Simulation summary

C₃₆H₃₂O₄ [P-1], under 3 GPa by rVV10 => calculated energy band gap 3.15 eV
carbon dioxide (CO₂) [Pbcn], under 2 GPa by r²SCAN+D4 => calculated energy band gap 7.42 eV
KS₂Sc [P6₃/mmc] by revM06 => calculated energy band gap 4.42 eV
MoNb₂Se₄Te₂ [P3m1] by HSE06 => calculated energy band gap 0.00 eV
SnPtS4 [Pma2] by PBE0 => calculated energy band gap 3.09 eV
Hg₃Mg₃Se₄Te₂ [P3m1] by HSE06 => calculated energy band gap 0.46 eV
Br₂ISc [C2/m], +2.4% (001) biaxial strain, out-of-plane dimension fixed by HSE06+D3 => calculated energy band gap 3.74 eV
Ge₄Hf₃Sb₄Sc [Amm2] by PBEsol => calculated energy band gap 0.00 eV
CuMoSe₄ [P-1] by HISS (remark: doubtful) => calculated energy band gap 0.56 eV
MgSe₄Sn₂Sr [Cmmm], biaxial ε_∥ = -1.5%, (100) plane by HSE06 => calculated energy band gap 0.00 eV
CuLaS₂ [P6₃/mmc] by PBEsol => calculated energy band gap 2.04 eV
AlMgZr₆ [Amm2] by MS-PBEl => calculated energy band gap 0.00 eV
AgAlInLiS₄ [I-4] by evGW0@r²SCAN => calculated energy band gap 3.43 eV
orthorhombic potassium niobate, +4.5% shear deformation between [001] and [100] by mBJ (remark: doubtful: the cells may differ in a second way, such as a distortion that only some of them made, so their differences needn't come from the stated change) => calculated energy band gap 3.11 eV
B₆Co₂₁Mn₂ [Fm-3m] by r2SCAN => calculated energy band gap 0.00 eV
C18H10Br2N2O4 [P21/c], at 0.5 GPa by HSE06+D3(BJ) => calculated energy band gap 2.34 eV
montroydite (mercuric oxide) [Pnma], -2.4% (010) biaxial strain, out-of-plane dimension fixed by HSE06+D3 => calculated energy band gap 2.67 eV; vs measured: unstrained HgO (Pnma): band gap = 2.2 eV (at an unstated temperature)
zinc orthovanadate (Zn₃V₂O₈) [R-3m], +2% (0001) biaxial strain, out-of-plane dimension fixed by HSE06 => calculated energy band gap 4.55 eV; vs measured: unstrained Zn3V2O8 (Cmce): band gap = 2.96 eV (powder, UV-vis absorption edge with integrating sphere)
K₂Li₄LuSb₄Sc [C2/m] by HSE06 => calculated energy band gap 0.99 eV
Co₄FeIn₅ [P4/mmm], uniaxial strain ε = +1.6% along [110] by PBEsol+DMFT => calculated energy band gap 0.00 eV
Ge₂H₂S₃ [R-3], biaxial ε_∥ = +1.5%, (0001) plane by HSE06+D3 => calculated energy band gap 3.73 eV
alpha-niobium dioxide [I4₁/a] by r²SCAN+D3(BJ)-ATM => calculated energy band gap 0.71 eV; vs measured: band gap = 0.88 eV
Pd₂Sn₃ [P-3m1] by r2SCAN => calculated energy band gap 0.00 eV
KPdF6 [R-3m] by PBEsol+DMFT => calculated energy band gap 0.00 eV